With DFT (PBEsol), we obtain for LaHO2 in P21/m, No. 11 (biaxial ε∥ = -1.5%, (001) plane) a mean atomic volume of 13 Å3/atom. With PW91, we obtain for NbSiC2 in P-4m2 a DOS near EF (about ±0.2 eV) of 0.660 states/eV per atom and an avg. Fermi velocity vF of 3.423 10⁵ m/s. Calculations on Si3C2Ge in Cm, No. 8 (biaxial ε∥ = -2.4%, (001) plane) with DFT-LDA (remark: doubtful) yield a DOS near EF (about ±0.4 eV) of 0.149 states/eV per atom. With MACE-MPA-0 (machine-learned potential), we obtain for In3ScO6 in R3, No. 146 a bulk modulus B0 of 156 GPa. With DFT (PBE), we obtain for Nb7Co6 in R-3m (+2% biaxial strain in the (0001) plane, other dimensions held) a DOS near EF (about ±0.4 eV) of 1.103 states/eV per atom. As measured, unstrained Cu2O (cuprite, Pn-3m) has a band gap of 2.17 eV. Calculations on cuprite (Cu2O) (biaxial ε∥ = +1.2%, (110) plane) with GW (G0W0@LDA) yield a calculated band gap of 1.3 eV. Experimentally, unstrained Li2BeSiO4 (Pc) has a volume of 8.88 Å³/atom (diffraction). With optB88-vdW, we obtain for β-Li2BeSiO4 (ε_[010] = +1.5%, uniaxial) (remark: doubtful: the cell isn't fully relaxed) a mean atomic volume of 9 Å3/atom. Calculations on Al6PAs5 in Cm, No. 8 with DFT-LDA (remark: doubtful) yield an electron band mass of 0.37 m₀. Calculations on an atomically thin sheet of ZrSn3S8 with DFT-LDA yield an E_vac − E_CBM of 6.2 eV. With DFT (PBEsol), we obtain for Sr2PbO4-type Cd2SnO4 a calculated direct gap Eg,dir of 0.454 eV. Calculations on CoNiSn4 in R-3m, No. 166 with PET-OMat-S (machine-learned potential) yield a shear modulus (VRH average) of 31.93 GPa, a Hill Young's modulus EH of 85.01 GPa, an elastic stiffness c11 of 122.8 GPa, an elastic stiffness c12 of 60.17 GPa, an elastic stiffness c13 of 67.49 GPa and an elastic stiffness c33 of 119.3 GPa. Calculations on Li2TiSiO5 in P4/nmm, No. 129 (biaxial ε∥ = -0.75%, (001) plane) with rigid-ion Morse (force field) (remark: doubtful: it relaxed to a cell whose proportions differ from the given one's by over 8%) yield a strain energy of 0.825 meV/atom and an average in-plane stress (tensile positive) of -1.809 GPa. Calculations on CoPtCu2 in Cmmm, No. 65 with r2SCAN meta-GGA (remark: doubtful: it includes the strain energy of another functional's geometry) yield a heat of formation of 0.0 eV atom⁻¹. Calculations on Sn3S2Se4 in P-3m1 (P-3m1 order with 17% unlike pairs) with PET-OMat-S+D3(BJ) (machine-learned potential) yield an energy difference ΔE with respect to the P3m1 ordered configuration of -2.338 meV/atom. Calculations on Sr2Mn3F10 in C2/m, No. 12 with PBE+U yield a largest local spin magnetic moment μ_spin of 4.670 μ_B. Calculations on FeB5Si4 in R3m, No. 160 with DFT (PBE) yield a magnetic moment of 0.0 μB/atom. Calculations on Ba3BPO3 in P63/mmc, No. 194 with DFT (PBEsol) yield a shear modulus (VRH average) of 29.91 GPa, a Hill Young's modulus EH of 74.64 GPa, an elastic stiffness c11 of 116.9 GPa, an elastic stiffness c12 of 38.50 GPa and an elastic stiffness c13 of 25.72 GPa. As measured, WTe2 (6-layer polytype, Pmn21) has a band gap of 0.03 eV (film, doped, 2 layers, 10 K, ARPES). With PBE0@PBE, we obtain for 2H-WTe2 in P63/mmc a calculated band gap of 1.8 eV. Calculations on HfZrSe4 in P4/nbm, No. 125 with DFT (PBEsol) (remark: doubtful: the gap is so narrow that the bands may be inverted) yield an electron band mass of 0.51 m₀. Calculations on CsKRuF6 in F-43m, No. 216 with DFT-LDA (remark: doubtful) yield a largest local spin magnetic moment μ_spin of 1.473 μ_B. With PET-OMat-S (machine-learned potential), we obtain for a sheet of Bi2Te2S (remark: without LO-TO splitting) a highest phonon wavenumber at q = 0 (without LO–TO splitting) of 225 cm-1. With r2SCAN meta-GGA, we obtain for δ′-NbN (remark: doubtful) an avg. Fermi velocity vF of 4.554 10⁵ m/s. With DFT (PBEsol), we obtain for Ge2FeTaO6 in P4/mmm, No. 123 a magnetic moment of 0.2 μB/atom. With DFT-LDA, we obtain for SnPb9Si6 in P3m1, No. 156 a DOS near EF (about ±0.4 eV) of 0.373 states/eV per atom. Experiment gives unstrained HFeO2 (Pnma) a volume of 8.63 Å³/atom (273 K, diffraction). Calculations on goethite (HFeO2) (biaxial ε∥ = +1.5%, (001) plane) with DFT (PBE) (remark: not the ground state) yield a mean atomic volume of 9 Å3/atom. Calculations on GeSiCSn in Pmn21, No. 31 (ε_[001] = +1%, uniaxial) with DFT-LDA yield a strain energy of 0.759 meV/atom and a σ (uniaxial, tension positive) of 1.399 GPa. Calculations on Pt2Re2S7Se in P3m1, No. 156 with DFT (PBE) (remark: doubtful: it includes the strain energy of another functional's geometry) yield a heat of formation of 0.0 eV atom⁻¹. With rSCAN, we obtain for GaPN2 in P-62m, No. 189 a calculated band gap of 0.0 eV. With DFT (PBEsol), we obtain for Mg2Cd2Te3Se in C2, No. 5 a min. Se–1NN distance of 2.578 Å and a maximum first-shell bond length around selenium of 2.672 Å. With PBE+U, we obtain for FeNi2As2O9 in P1, No. 1 a mean atomic volume of 14 Å3/atom. With DFT (PBEsol), we obtain for In3GaAl2N6 in P3m1, No. 156 (biaxial ε∥ = -2.4%, (11-20) plane) a calculated band gap of 0.6 eV. Calculations on In3AlGa2Sb6 in P31m, No. 157 with SCAN yield a heat of formation of -0.1 eV atom⁻¹.